First-principles data

With DFT-PBEsol, we obtain for MgCsN3O6 [R3, No. 146] a static dielectric constant of 7.
Calculations on LaBa2SbO6 [Fm-3m, No. 225] (lattice parameters set to Ba2YSbO6 values) with DFT-r2SCAN yield a static dielectric constant of 24. In experiments on unstrained LaBa2SbO6 (R-3), the static permittivity is 15.8 (polycrystal, resonant modes of a filled microwave cavity).
With DFT-PBEsol, we obtain for β-Ga2O3 [C2/m] (+2% biaxial strain in the (001) plane, other dimensions held) a static dielectric constant of 12. Measurements on unstrained Ga2O3 (C2/m) find a static permittivity of 10.2.
With DFT-PBEsol, we obtain for Al2CaSe4 [I422, No. 97] a static dielectric constant of 14.
Calculations on Pt4Zr3P4 [I-42m, No. 121] with DFT-PBEsol (remark: doubtful) yield a static dielectric constant of 21.
Calculations on AlAsO4 [F-43m] with PBEsol+U yield a static dielectric constant of 4.
With DFT (LDA), we obtain for CoCaKH6 [F-43m, No. 216] a static dielectric constant of 10.
Calculations on ZrBi2CaO6 [R3, No. 146] (under 6 GPa pressure) with DFT-r2SCAN yield a static dielectric constant of 38.
Calculations on Cs2KYNb2O8 [P3m1] with DFT-PBEsol yield a static dielectric constant of 13.
Calculations on strontium carbonate (SrCO3) [R3m, No. 160] (uniaxially strained by +1% along [1-100]) with DFT-PBEsol yield a static dielectric constant of 9. Measurements on unstrained SrCO3 (phase not stated) find a static permittivity of 8.85 (291 K, at 0.2 MHz).
With DFT-PBEsol, we obtain for InAgCa2Se4 [I-42m, No. 121] a static dielectric constant of 9.
Calculations on SnPt4Ti4Si3 [P-43m, No. 215] with DFT-PBEsol (remark: doubtful) yield a static dielectric constant of 24.
Calculations on LuTiSbO6 [P312] with DFT-r2SCAN yield a static dielectric constant of 20.
With DFT-PBEsol, we obtain for CdSiF6 [R-3, No. 148] (lattice parameters set to HgSiF6 values) a static dielectric constant of 6.
Calculations on CsRbOsO2F4 [Cm] (-3% biaxial strain in the (001) plane) with DFT-PBEsol (remark: doubtful) yield a static dielectric constant of 9.
Calculations on FrLuTe2 [P63/mmc] with DFT-PBEsol yield a static dielectric constant of 14.
With DFT-PBEsol, we obtain for HgMgNa2F6 [R3, No. 146] (uniaxially strained by +0.5% along [1-100]) a static dielectric constant of 7.
Calculations on CsFrAt2 [P4/mmm, No. 123] with DFT-r2SCAN yield a static dielectric constant of 7.
Calculations on Zn2CdRbCsO4 [Cm, No. 8] with DFT-PBEsol yield a static dielectric constant of 14.
Calculations on K3Cs5S2Se2 [Cm, No. 8] with DFT-PBEsol yield a static dielectric constant of 7.
With DFT-r2SCAN, we obtain for Ga4Ca2Se5S3 [P1, No. 1] a static dielectric constant of 12.
Calculations on CdSiBr6 [R-3] with DFT-PBEsol (remark: doubtful) yield a static dielectric constant of 16.
Calculations on Cd2TiSe2S2 [Fmm2] (on the lattice of Cd2SnSe2S2) with DFT-r2SCAN yield a static dielectric constant of 12.
Calculations on PbK2STe [P2_1/m, No. 11] with DFT-PBEsol yield a static dielectric constant of 10.